First-principles data

| Formula | Symmetry | System | Theory | Volume per atom [Å^3/atom] | measured |
|---|---|---|---|---|---|
| zirconium silicon sulfide | No. 129 | (110) plane strained biaxially by +0.8% | PET-MAD-S 1.6 (machine-learned potential) | 17.3 | unstrained ZrSiS (P4/nmm): volume 16.86 Å³/atom (diffraction) |
| Ti2N2O | No. 36 | - | SevenNet-l3i5 (machine-learned potential) | 16.8 | - |
| Pt3Ta5Si8 | No. 6 | (001) plane strained biaxially by +2.25% | GGA-PBEsol | 15.2 | - |
| ordered In0.25Ga0.25Al0.5P | No. 6 | [010] axis strained uniaxially by -0.75% | GFN1-xTB (tight binding) | 22.6 | - |
| Ir2Pd | I4/mmm | - | GGA-PBEsol | 14.3 | - |
| HfWO4 | Pc | - | MACE-MPA-0 (machine-learned potential) | 11.7 | - |
| TaTiSi4 | No. 38 | [010] axis strained uniaxially by -0.5% | MACE-MPA-0 (machine-learned potential) | 14.4 | - |
| CuBS2 | No. 122 | - | GGA-PBEsol | 13.8 | - |
| lanthanum yttrium oxide | No. 164 | (10-10) plane strained biaxially by +0.5% | GGA-PBEsol | 14.7 | - |
| vanadium dioxide(R) | - | (001) plane strained biaxially by -1.2% | GGA-PBE | 9.8 | unstrained VO2 (P42/mnm): volume 9.77 Å³/atom (diffraction) |
| ordered In0.25Ga0.625Al0.125N | No. 8 | (100) plane strained biaxially by +3% | PET-OMat-S+D3(BJ) (machine-learned potential) | 12.9 | - |
| ReSSe | No. 164 | (0001) plane strained biaxially by +2% | PBE+D3(BJ) | 18.3 | - |